Computed values

Calculations on O$_5$SV [P2$_1$/c] with r²SCAN yield a cell volume per atom of 11 Å3/atom. As measured, O5SV (Pnma) has a volume of 11.70 Å³/atom (292 K, diffraction).
Calculations on BiPd$_2$Sm [Fm$\bar{3}$m] with r²SCAN yield a cell volume per atom of 21 Å3/atom.
With vdW-DF3-opt2, we obtain for YS2 [P4/nmm] a cell volume per atom of 19 Å3/atom.
With r²SCAN, we obtain for C$_4$La$_2$Mg [P4/mbm] a cell volume per atom of 16 Å3/atom.
With r²SCAN, we obtain for AsCaCo$_6$Hf$_6$PtSb$_7$Ti [R3m] a cell volume per atom of 19 Å3/atom.
With HSE06, we obtain for AlGa$_3$N$_4$ [Pm] a cell volume per atom of 11 Å3/atom.
With r2SCAN+D4, we obtain for As$_3$S$_4$Si$_3$W$_2$ [P312] a cell volume per atom of 21 Å3/atom.
Calculations on SrMnTh2N5 [I4/mcm] with r²SCAN yield a cell volume per atom of 15 Å3/atom.
Calculations on ThNiSn [Pnma] with r²SCAN yield a cell volume per atom of 22 Å3/atom. Experimentally, ThNiSn (F-43m) has a volume of 23.35 Å³/atom (diffraction).
With r²SCAN, we obtain for Al$_4$Na$_4$Si$_{19}$ [I$\bar{4}$3m] a cell volume per atom of 20 Å3/atom.
Calculations on CaInSe2 [Fd-3m] with r2SCAN+rVV10 yield a cell volume per atom of 26 Å3/atom.
Calculations on O$_4$ScY [Cm] with r²SCAN yield a cell volume per atom of 12 Å3/atom.